DFT results

At the DFT-PBEsol level, ordered In0.5Ga0.5Se (I222, #23) shows a mean atomic volume of 24.3 Å³/atom.
At the DFT (r2SCAN) level, Mg5CuO6 (Cmmm) (at 5 GPa) shows a net magnetic moment μ of 0.08 μ_B/atom.
According to HSE03, MgCd4O5 (Cm) (+1% uniaxial strain along [010]) has a calculated smallest direct gap of 1.302 eV.
According to DFT-PBEsol, HgMg2Te3 (P3m1, #156) has a ΔH_f of -0.58 eV per atom.
At the DFT-PBEsol level, CoPdSi2 (P21) shows a unit-cell edge length a of 4.590 Å, a unit cell dimension b of 4.612 Å, a lattice constant c of 4.604 Å, a mass per unit volume of 7.551 g/cm3, a ⟨d_NN⟩ of 2.379 Å and an interaxial angle β in the conventional cell of 91.80 °.
According to PET-OMat-S (machine-learned potential), trigonal Se has an elastic stiffness c44 of 10.90 GPa, a Voigt-Reuss-Hill Poisson ratio ν_VRH of 0.203, a polycrystalline longitudinal sound velocity of 1.951 km/s, an isotropic aggregate V_S of 1.191 km/s and a Θ_D (elastic) of 126.3 K. Experimentally, it has a C44 of 14.8 GPa (trigonal, single crystal, 298 K), a Poisson's ratio of 0.27 (from measured elastic constants, ultrasonic), a longitudinal speed of sound of 3350 m/s (293 K) and a Debye temperature of 152.5 K (compiled low-temperature limit). Experimentally, Se (amorphous) has a transverse speed of sound of 0.96 km/s (290 K).
At the DFT (r2SCAN) level, NaScPBr (R3m) shows a calculated bandgap energy of 2.44 eV.
According to DFT-PBE, NaSb (P4/mmm, #123) (keeping the NaPb lattice) (remark: without LO-TO splitting) has a highest phonon wavenumber at q = 0 (without LO–TO splitting) of 136 1/cm.
At the DFT (LDA) level, AlTaO4 (I-4m2, #119) shows a mass per unit volume of 6.688 g/cm3, a ⟨d_NN⟩ of 1.919 Å, a unit-cell edge length a of 3.784 Å, a lattice constant c of 9.433 Å and an avg. NN distance at the Al site (6 neighbors) of 1.920 Å. In the lab, AlTaO4 (alumotantite, Pbcn) shows a density of 7.47 g/cm³.
At the PET-OMat-S+D3(BJ) (machine-learned potential) level, Pb2CaI6 (P3m1, #156) (+0.75% (0001) biaxial strain) shows a strain-induced change in total energy of 0.399 meV/atom and an average of the two in-plane principal stresses (tension taken as positive) of 0.204 GPa.
According to revPBE, CaSi2 (Fm-3m, #225) has a density of states within about 0.2 eV of the Fermi energy of 0.471 states/eV per atom and a total energy with respect to the R-3m structure of 887.5 meV/atom.
According to PET-OMat-S (machine-learned potential), TiSiC2 (P63mc, #186) (+1.12% [1-100]/[0001] shear strain) has a strain-induced change in total energy of 0.268 meV/atom and a shear stress τ of 0.628 GPa.